rSCAN gives VTaNbC<sub>3</sub> (P-3m1) (33% unlike-species pairs, P-3m1 ordering) (remark: doubtful: it includes the strain energy of another functional's geometry) a formation enthalpy of -0.65 eV atom⁻¹. PBE gives NbMo<sub>4</sub> (I4/mmm) a formation enthalpy of 0.28 eV atom⁻¹. PBE+rVV10L+U gives AgCuCr2O4 (C2/m) (+2.25% shear strain between [100] and [010]) a net magnetization of 0.75 Bohr magnetons per atom. SevenNet-0 (machine-learned potential) gives Ga2AlAs3 (C222) a G<sub>H</sub> of 28.80 GPa, a Young's modulus E in the Hill approximation of 74.67 GPa, a highest zone-center phonon frequency of the computed cell of 311.9 cm-1, an energy relative to the ordered I-4m2 structure of -2.496 meV atom⁻¹, a Poisson's ratio (Voigt–Reuss–Hill average) of 0.296 and a hardness (Vickers, empirical estimate) of 4.349 GPa. PET-MAD-S 1.6 (machine-learned potential) predicts that MgZnSe<sub>2</sub> (P3m1) has a single-crystal elastic constant C44 of 17.74 GPa, a Poisson's ratio (Voigt–Reuss–Hill average) of 0.320, a longitudinal wave velocity of the polycrystalline aggregate of 4.409 km/s, a transverse acoustic velocity v<sub>T</sub> in polycrystalline form of 2.271 km/s and a Debye characteristic temperature from elastic data of 260.5 K. PET-MAD-S 1.6 (machine-learned potential) gives HgZnSe<sub>2</sub> (P3m1) (38% unlike-species pairs, P3m1 ordering) a single-crystal elastic constant C44 of 17.22 GPa, a highest zone-center phonon frequency of the computed cell of 225.5 cm-1 and an energy per atom referenced to the P3m1-ordered phase with 25% unlike pairs of -0.580 meV atom⁻¹. rev-vdW-DF2 gives MgGeO<sub>2</sub> (P4/nmm) a formation enthalpy of -1.81 eV atom⁻¹. PBEsol predicts that ScInN2 (P3m1) (at 5 GPa) has a G<sub>H</sub> of 42.40 GPa, a Young's modulus E in the Hill approximation of 116.5 GPa, a single-crystal elastic constant C11 of 245.6 GPa, a single-crystal elastic constant C12 of 153.2 GPa and a single-crystal elastic constant C13 of 131.3 GPa. LDA gives wurtzite indium nitride a volume per atom of 15.4 Å³ per atom. When it is measured, the volume is 15.39 Å³/atom (diffraction). PBE gives magnesium phosphide (Pn-3m) a formation enthalpy of -0.50 eV atom⁻¹. In experiments on Mg3P2 (Ia-3), the formation enthalpy is -0.9631 eV/atom (298 K, relative to white phosphorus). PBEsol gives InAl<sub>2</sub>N<sub>3</sub> (P3m1) (ε<sub>biax</sub> = -4.5% in the (0001) plane, all other strains zero) a mean nearest-neighbor separation of 1.879 Å, a d<sub>min</sub>(In–first shell) of 2.041 Å and a longest In bond length in the first coordination shell of 2.116 Å. PBE gives In<sub>2</sub>Sc<sub>3</sub>N<sub>5</sub> (Immm) (remark: doubtful) a CBM effective mass of 0.47 m_e.